## orthorhombic Cu2GeSe3
GGA-PBEsol results
atomic volume: 21.3 Å3/atom
measured: Cu2GeSe3 (Cc): volume 21.48 Å³/atom (293 K, diffraction)

## δ-WN
GGA-PBEsol results
longitudinal wave velocity of the polycrystalline aggregate: 6.312 km s⁻¹
isotropic aggregate VS: 3.335 km s⁻¹
Debye characteristic temperature from elastic data: 513.4 K

## SnCdO2 (P4mm)
PBE+D3(BJ) results
conduction-band effective mass: 0.36 m0

## TaRuBa2O6 (Fm-3m)
SevenNet-0 (machine-learned potential) results
VRH shear modulus G: 59.61 GPa
polycrystalline Young's modulus (Hill): 157.8 GPa
ν_VRH: 0.323
longitudinal wave velocity of the polycrystalline aggregate: 5.397 km s⁻¹
isotropic aggregate VS: 2.758 km s⁻¹
Debye characteristic temperature from elastic data: 383.3 K

## CdZn4MgSe6 (C2)
PBE0@PBE results
computed direct band gap: 3.027 eV

## ScInN2 (R-3m)
GGA-PBE results
conduction-band effective mass: 0.72 m0

## Zn5Ca9EuAs10 (Cm)
PBE+U results
magnetization M: 0.28 μ_B/atom

## TaNbV2O10 (Pm)
r2SCAN meta-GGA results
remark: doubtful: two programs disagree under PBEsol
minimum first-shell distance around V: 1.585 Å